Calculated properties

| crystal | symmetry | system | theory | remark | result | experiment |
|---|---|---|---|---|---|---|
| ZnCuSn<sub>2</sub>O<sub>6</sub> (zinc copper tin oxide) | #8 | - | MACE-MPA-0+D3(BJ) (machine-learned potential) | doubtful: it relaxed to a cell whose proportions differ from the given one's by over 8% | bulk modulus 74 GPa | - |
| SiSe<sub>2</sub> | #122 | - | DFT (PBE) | without LO-TO splitting | top optical phonon 432 cm-1 | SiSe2 (bulk chain structure of edge-sharing tetrahedra, Ibam): highest zone-centre phonon = 515 cm⁻¹ (Raman) |
| WCrGe<sub>2</sub>Si<sub>2</sub> | #38 | -2% biaxial strain in the (100) plane | DFT (PBE) | - | volume 13.4 Å³/atom | - |
| ZrSnS<sub>4</sub> (zirconium tin sulfide) | - | 2D sheet | DFT-LDA | - | ionization energy 6.63 eV | - |
| ordered W<sub>0.5</sub>Mo<sub>0.5</sub>Se<sub>2</sub> | - | 2D sheet, -1% biaxial strain in its plane | PET-MAD-S 1.6 (machine-learned potential) | - | lowest optical phonon at the zone centre (negative if imaginary) 104.0 cm⁻¹ | - |
| B2 IrAl | - | - | r2SCAN meta-GGA | - | bulk modulus 254 GPa | - |
| LaLuAl<sub>2</sub>O<sub>6</sub> (lanthanum lutetium aluminum oxide) | #155 | +3% biaxial strain in the (0001) plane | DFT (PBE) | - | lattice constant a 5.498 Å; lattice constant c 12.78 Å; density 6.906 g/cm³; mean distance to the nearest neighbour 2.028 Å; shortest distance from Al to its first shell of neighbours 1.934 Å; longest distance from Al to its first shell of neighbours 1.979 Å | - |
| GeBiSbS<sub>4</sub> | - | 2D sheet, +2% biaxial strain in its plane | DFT (PBEsol) | doubtful | ionization energy 5.86 eV | - |
| ordered GaTe<sub>0.5</sub>Se<sub>0.5</sub> | #164 | -1% biaxial strain in the (0001) plane | PBE+D3(BJ) | - | strain normal to the (0001) plane 0.555 % | - |
| ScCdInO<sub>4</sub> (scandium cadmium indium oxide) | #160 | at 5 GPa | DFT (PBEsol) | - | lowest optical phonon at the zone centre (negative if imaginary) 51.67 cm⁻¹; mean electronic relative permittivity 4.909; long-wavelength refractive index (mean over directions) 2.216 | - |
| TiGeO<sub>4</sub> | #65 | - | r2SCAN meta-GGA | - | calculated smallest direct gap 1.648 eV | - |
| tetragonal Nb<sub>4</sub>N<sub>3</sub> | - | +0.75% biaxial strain in the (110) plane | DFT (PBE) | - | calculated band gap 0.00 eV | unstrained NbN0.75 (alloy): band gap = 0 eV (metallic, no gap) |
| HgCdSeTe | #160 | - | LAK | doubtful: it includes the strain energy of another functional's geometry | energy of formation -0.38 eV/atom | - |
| PbSnPF | #38 | - | DFT (PBEsol) | - | density of states within about 0.2 eV of the Fermi level 0.242 states/eV per atom; mean Fermi velocity 4.980 10⁵ m/s | - |
| Cu2In3Sn | Amm2 | at 1.5 GPa | DFT (PBEsol) | - | density of states within about 0.2 eV of the Fermi level 0.368 states/eV per atom | - |
| rock-salt LaSb | Fm-3m | +2% biaxial strain in the (001) plane | PET-OMat-S (machine-learned potential) | without LO-TO splitting | top optical phonon 116 cm-1 | - |
| LaZn2SnAs | P4/nmm | - | PET-OMat-S (machine-learned potential) | - | energy of formation -0.48 eV/atom | - |
| Ga<sub>2</sub>GeSiO<sub>7</sub> | #8 | on the lattice of In2GeSiO7 | AM05 | - | calculated smallest direct gap 1.757 eV | - |
| WSSe | - | 2D sheet, +1.5% uniaxial strain along a shortest lattice vector | WC | doubtful | electron affinity 3.27 eV | - |
| Ba<sub>3</sub>ZrTi<sub>2</sub>O<sub>9</sub> (barium zirconium titanium oxide) | #65 | - | DFT (PBE) | - | lattice constant a 5.788 Å; lattice constant b 17.36 Å; lattice constant c 4.123 Å; density 5.955 g/cm³; mean distance to the nearest neighbour 2.177 Å | - |
| Ag | Fm-3m | at 2.5 GPa | vdW-DF | - | calculated band gap 0.00 eV | Ag (Fm-3m) at ambient pressure: band gap = 0 eV (a metal, no gap) |
| As2Te2S | R3m | - | PBE+D3(BJ) | - | density 6.031 g/cm³; mean distance to the nearest neighbour 2.729 Å; lattice constant a 3.917 Å; lattice constant c 27.18 Å | - |
| ordered W<sub>0.375</sub>Mo<sub>0.625</sub>N | #164 | - | PET-OMAD-S (machine-learned potential) | doubtful: the cells may differ in a second way, such as a distortion that only some of them made, so their differences needn't come from the stated change | energy relative to the Cm order 11.85 meV/atom | - |
| MgScAlO<sub>4</sub> (magnesium scandium aluminum oxide) | #160 | - | LDA (VWN) | - | calculated smallest direct gap 4.163 eV | - |
| Cu3S2 | P4mm | - | WC | - | volume 14.7 Å³/atom | - |
| GaAl2PAs2 | P3m1 | -1.5% uniaxial strain along [0001] | PBEsol+D3 | - | volume 21.6 Å³/atom | - |
| BaMgTi<sub>2</sub>O<sub>6</sub> (barium magnesium titanium oxide) | #25 | - | HSE06 hybrid DFT | - | calculated band gap 4.27 eV | - |
| Ga2SeTe2 | - | sheet | HSE06 hybrid DFT | doubtful: this k-mesh is coarse for a metal | work function 5.57 eV | - |
| chalcopyrite AgInS<sub>2</sub> | - | - | r2SCAN meta-GGA | - | melting point 1204 K | melting point = 1150 K (chalcopyrite) |
| cubic BaF2 | Fm-3m | - | DFT-LDA | - | mean electronic relative permittivity 2.372 | electronic permittivity = 2.18 |
| Cd<sub>3</sub>Zn<sub>3</sub>STe<sub>5</sub> | #8 | -0.5% biaxial strain in the (001) plane | Stillinger-Weber (force field) | - | energy relative to the unstrained cell 0.427 meV/atom; mean in-plane stress, positive in tension -0.471 GPa | - |
| MgSiN<sub>2</sub> | #160 | +1.5% biaxial strain in the (0001) plane | DFT (PBE) | - | strain normal to the (0001) plane -0.494 % | - |